Computed values

With GGA-PBEsol, we obtain for CaHfO$_2$ (R3m) a density of 6.134 g/cm³, a mean distance to the nearest neighbour of 2.089 Å, a lattice constant a of 3.528 Å, a lattice constant c of 18.87 Å and a mean distance from the Ca site to its 3 nearest neighbours of 2.310 Å. With GGA-PBE, we obtain for Y$_3$GaO$_6$ (R3) a density of 5.346 g/cm³, a mean distance to the nearest neighbour of 2.116 Å, a lattice constant a of 5.627 Å, a lattice constant c of 14.70 Å and a mean distance from the Y site to its 6 nearest neighbours of 2.296 Å. Calculations on Li$_6$AsPO$_8$ (P23) with rSCAN yield a hole mass (harmonic mean over directions) of 1.954 m_e. Calculations on ZrPtS$_4$ (P2/m) with HSE yield a calculated smallest direct gap of 1.694 eV. Calculations on Ge$_2$BiGaS$_5$ (P3m1) with LDA yield a volume of 19.8 Å³ per atom. Calculations on MnSe (F-43m) (antiferromagnetic order between adjacent (111) planes) with r²SCAN yield a volume of 25.1 Å³ per atom. Experimentally, MnSe (F-43m) has a volume of 24.64 Å³/atom (diffraction). With r2SCAN+D3(BJ), we obtain for SrAl$_2$ZrO$_6$ (P4/mmm) (at p = 2 GPa) a hole mass (harmonic mean over directions) of 0.810 m_e. Calculations on ZrVO$_4$ (P-3m1) with PBE+D3(BJ) yield a density of states within about 0.2 eV of the Fermi level of 0.448 states/eV per atom, a spin polarisation near the Fermi level of 100 % and a largest spin moment on one atom of 1.099 μB. Calculations on NaO (Pm-3m) with r2SCAN+rVV10 yield a calculated band gap of 0.00 eV. With B3LYP, we obtain for Zr$_3$Ge$_3$N$_8$ (C2) a calculated smallest direct gap of 3.143 eV. Calculations on Hg4MgSeTe4 (I-4) with r²SCAN (remark: doubtful) yield a calculated smallest direct gap of 0.151 eV. Calculations on IrSi$_2$ (Fm-3m) (uniaxially strained by +1.2% along [001]) with rSCAN yield a calculated band gap of 0.00 eV. Calculations on AuInTe$_2$ (P3m1) with PET-OMat-S (machine-learned potential) yield an elastic constant C44 of 4.79 GPa, a Poisson's ratio (Hill average) of 0.381, a longitudinal speed of sound in a polycrystal of 2.624 km/s, a transverse speed of sound in a polycrystal of 1.152 km/s and an elastic Debye temperature of 118.6 K. Calculations on Ge$_2$SSe (Pmn2$_1$) (biaxial ε$_∥$ = +3%, (010) plane) with LDA yield an electron effective mass of 0.26 electron masses. Calculations on MoN (P63/mmc) (on the lattice of NbN) with optB88-vdW yield a density of states within about 0.2 eV of the Fermi level of 0.925 states/eV per atom and a mean Fermi velocity of 3.263 10⁵ m/s. With r²SCAN, we obtain for Ba$_3$CoRhO$_6$ (C2/c) a magnetic moment of 0.36 μB per atom.